Simulation summary

Task: estimate the r2SCAN meta-GGA result for Sn$_{3}$Sb$_{2}$Se$_{6}$ in P-31m (+2.25% shear deformation between [11-20] and [0001]).
Answer: mean nearest-neighbour distance 2.913 Å, shortest Sb–X distance (X in the first shell) 2.880 Å and d$_{max}$ from Sb to its first coordination shell 2.911 Å

In the lab, AgAlS2 (I-42d) shows a band gap of 3.13 eV (single crystal, room-temperature gap).
Q: What does AM05 give for silver aluminium sulfide (AgAlS$_{2}$) in Pna2$_{1}$?
A: The computed smallest direct gap is 2.110 eV.

Q: What does DFT (PBEsol) give for CuVO$_{3}$ in Im-3 ((111) biaxial strain, ε$_{∥}$ = +1.6%, ε$_{⊥}$ = 0)?
A: The computed band gap is 0.0 eV.

Q: What does PET-OMAD-S (machine-learned potential) give for BaRu$_{2}$SbP in I4mm (at the lattice parameters of BaRu$_{2}$AsP)?
A: The elastic stiffness coefficient c$_{44}$ is 55.35 GPa, the Hill-averaged Poisson ratio is 0.311, the longitudinal wave speed c$_{L}$ in a polycrystal is 4.460 km/s, the isotropic aggregate V$_{S}$ is 2.335 km/s and the θ$_{D}$^el is 286.5 K.

Q: What does HSE06 hybrid DFT give for Ga2S2Te in I41md (+1% uniaxial strain along [100])?
A: The computed smallest direct gap is 3.182 eV.

Q: What does v2-sregTM give for Ir$_{4}$SiGe in Pmn2$_{1}$ (+3.6% shear deformation between [100] and [001])?
A: The computed band gap is 0.0 eV.

Task: estimate the DFT-LDA result for B2 cesium bromide ((110) in-plane biaxial strain of -2.4%).
Answer: average volume per atom 34 Å³ per atom

Task: estimate the r2SCAN meta-GGA result for HfCo$_{3}$B$_{2}$ in P6/mmm (at the lattice parameters of VCo$_{3}$B$_{2}$).
Answer: average DOS within approximately ±0.2 eV of the Fermi level 0.403 states/eV per atom, spin polarization around the Fermi energy 7.38 % and highest spin moment of any atom 0.077 μ_B

Task: estimate the MACE-MPA-0 (machine-learned potential) result for In$_{2}$Al$_{5}$As$_{6}$P in R3m.
Answer: average volume per atom 25 Å³ per atom

Q: What does DFT (PBEsol) give for Zr$_{2}$MnFeIr$_{2}$Al$_{2}$ in P-4m2?
A: The average volume per atom is 15 Å³ per atom.

Q: What does r2SCAN meta-GGA give for MgCdZn2Te4 in Amm2?
A: The m$_{e}$* is 0.12 m0.

Task: estimate the PET-OMat-S (machine-learned potential) result for VPd$_{3}$ in P6$_{3}$/mmc.
Answer: lowest optical phonon frequency at Γ (imaginary shown as negative) 48.80 cm-1